compound & symmetry & functional & result & measured \\
\hline
VRuNiSi₃ & Pmm2 & DFT-r2SCAN & ρ_calc 5.764 g/cm^3; avg. NN distance r_NN 2.356 angstrom; lattice parameter a 3.858 angstrom; unit cell dimension b 3.866 angstrom; c lattice constant 5.696 angstrom; average Ni-site bond length (8 nearest neighbors) 2.360 angstrom & - \\
Sc₂TiN₃ & I4/mmm & PBEsol+DMFT & largest long-lived d-shell local moment in the paramagnetic state 0.084 μ_B; maximum equal-time d-shell moment 1.375 μ_B; quasiparticle mass enhancement 1/Z 1.110 & - \\
YB₁₂ & Fm-3m & DFT-HSE06 & mean atomic volume 8 Å³/atom & volume = 8.11 Å³/atom (diffraction) \\
Ge₂H₁₂B₂N₂ & P2₁/c & DD-PBE0 & calculated smallest direct gap 6.521 eV & - \\